[r2SCANh] monoclinic SbAsSe3 (space group P2_1/c, #14): calculated least direct gap = 2.35 eV, calculated band gap with spin-orbit coupling = 2.19 eV, density = 4.80 g/cm³, energy above competing phases = 8 meV/atom
[r2SCAN+rVV10] orthorhombic AgSn2Te3 (silver tin telluride) (space group Immm, #71): shear modulus = 22 GPa, Young's modulus = 58 GPa
[r²SCAN] orthorhombic TmCoGe (thulium cobalt germanide) (space group Pnma, #62): bulk modulus = 103 GPa
[r²SCAN] rhombohedral Sr4PtO6 (strontium platinum oxide) (space group R-3c, #167): density = 6.52 g/cm³, energy above competing phases = -83 meV/atom, cohesive energy = 5.21 eV/atom
[r²SCAN] orthorhombic Co-Al compound CoAl4 (space group Cmmm, #65): formation energy = -0.23 eV per atom [lab value: CoAl4 (γ): formation enthalpy = -161 kJ/mol, or -0.334 eV/atom]
[Boltzmann equation in r2SCAN+U] inverse spinel NiFe2O4 (space group Imma, #74) (remark: without scattering by spins): ratio of the best direction's lattice thermal conductivity to the worst's at 300 K by the Boltzmann equation in r2SCAN+U = 1.08, lattice thermal conductivity in its worst direction at 300 K by the Boltzmann equation in r2SCAN+U = 27.79 W/(m K), mean lattice thermal conductivity in r2SCAN+U at 300 K = 29.09 W/(m K) [lab value: NiFe2O4 (Fd-3m): thermal conductivity = 12.3 W/(m K) (polycrystal, 93.3% dense, 300 K, laser flash diffusivity)]
[r²SCAN] orthorhombic Ru2Sn3: net magnetic moment = 0.00 μB per atom
[HSE06] rhombohedral InGeSe3 (space group R-3, #148): net magnetic moment = 0.00 μB per atom